Calculated properties

* RuTi4Al5 [P4/mmm]: HSE06 elastic constant C33 158.4 GPa, elastic constant C44 116.2 GPa, ν (Hill average) 0.244, longitudinal wave speed c_L in a polycrystal 7.221 km s⁻¹, shear sound speed (polycrystalline) 4.203 km s⁻¹, Debye temperature derived from elastic moduli 555.4 K
* Co4RuSi5 [No. 83]: HISS electronic DOS in a window of about ±0.2 eV centered on the Fermi energy 0.294 states/eV per atom
* BaBiCuSe3 [Cmcm]: MACE-MPA-0 (machine-learned potential) (remark: without LO-TO splitting) highest phonon wavenumber at q = 0 (without LO–TO splitting) 179 cm^-1
* Au [Fm-3m], +2.4% uniaxial strain along [110]: r²SCAN+D3(BJ) mean atomic volume 17.2 Å^3/atom; vs expt.: unstrained Au (Fm-3m): volume 16.88 Å³/atom (293 K, diffraction)
* Au2In2Sn [No. 156]: HLE17 calculated E_gap 0.00 eV
* Au2CdSiS3Se [Cm]: PBEsol+D3(BJ) direction-averaged hole mass m_h (harmonic mean) 0.382 m₀
* Cu3Mg [Pm-3m]: HSE06 calculated E_gap 0.00 eV
* Ba3SiAlSn2 [No. 44], with the lattice vectors of Ba3GaAlSn2: HISS+SOC calculated E_gap 0.00 eV
* PbMg2Se2Te [No. 71], ε_[001] = +1.5%, uniaxial: PBEsol average electron effective mass 0.31 m₀
* CO2 [No. 64]: HSE06+D3(BJ) calculated min. direct gap 8.965 eV, median energy of optical transitions 11.55 eV
* Co4PtPdNi2 [No. 65], at 10 gigapascals: r2SCAN longitudinal wave speed c_L in a polycrystal 5.747 km s⁻¹, shear sound speed (polycrystalline) 2.908 km s⁻¹, Debye temperature derived from elastic moduli 429.9 K
* LaScH2I4 [No. 12]: HSE06+D3(BJ) (remark: doubtful: it includes the strain energy of another functional's geometry) ΔH_f -1.55 eV/atom